Calculated properties

HfSi2N4 (Pm, no. 6)
functional: PBE0@PBE
calculated E_g^dir: 4.593 eV

MgTiGeO5 (Amm2, no. 38), (100)-plane biaxial strain: +1.5%
functional: HSEsol
calculated E_g^dir: 4.350 eV

MgZn4S5 (R3m, no. 160)
functional: LAK
calculated E_g^dir: 3.308 eV

rutile hafnium dioxide
functional: GGA-PBEsol
calculated E_g^dir: 3.965 eV
experiment: HfO2 (phase not stated): smallest direct gap 5.9 eV

K5RbS6 (Amm2, no. 38), (100)-plane biaxial strain: -4.5%
functional: GGA-PBE
calculated E_g^dir: 1.539 eV

zirconium orthogermanate (I-4m2, no. 119), (110)-plane biaxial strain: +4.5%
functional: GW (G₀W₀@PBE)
calculated E_g^dir: 4.585 eV

GeBi2Sb2S7 (P3m1, no. 156)
functional: r²SCAN
calculated E_g^dir: 0.678 eV

anti-CdCl2-type Cs2O (R-3m), -2.4% biaxial strain in the (0001) plane
functional: HSE06@PBE
calculated E_g^dir: 2.966 eV
experiment: unstrained Cs2O (R-3m): smallest direct gap 2.2 eV (powder, 4.2 K, optical absorption)